First-principles data

Formula	Symmetry	System	Method	Remark	Result	observed
Sc₄C₃	I4̄3d	temperature: 900, carriers: holes, doping: 19	r2SCAN's bands with HSE06's correction to the gap (with spin-orbit coupling)	-	calculated band gap with SOC 0.97 eV	-
Cd₈Te₇S	F4̄3m	-	HSE06	-	calculated band gap with SOC 1.01 eV	-
chalcopyrite CuBS₂	-	temperature: 600, carriers: electrons, doping: 19	r2SCAN's bands with HSE06's correction to the gap (with spin-orbit coupling)	-	calculated band gap with SOC 2.76 eV	CuBS2 (I-42d): band gap 3.61 eV (powder, UV-Vis diffuse reflectance)
SnCaBa	Pnma	temperature: 600, carriers: holes, doping: 19	r2SCAN's bands with HSE06's correction to the gap (with spin-orbit coupling)	-	calculated band gap with SOC 0.59 eV	-
Ca₄SrO₅	I4/m	temperature: 300, carriers: electrons, doping: 19	r2SCAN's bands with HSE06's correction to the gap (with spin-orbit coupling)	-	calculated band gap with SOC 5.17 eV	-
Bi₂TeS₂	R3m	gap: HSE06, wavelength: 589, thickness: 500	HSE06 (with r2SCAN's spin-orbit coupling added)	-	calculated band gap with SOC 0.41 eV; calculated Eg^dir − Eg (with SOC) 0.00 eV	-
Dy₁₂Ge₅S₂₈	P1	-	r2SCANh	4f levels left out	calculated band gap with SOC 1.95 eV	-
CdZn7Se8	F-43m	-	HSE06	-	calculated band gap with SOC 2.01 eV; volumetric mass density 5.23 g/cm3; E_compound − E_competing phases 11 meV atom⁻¹	-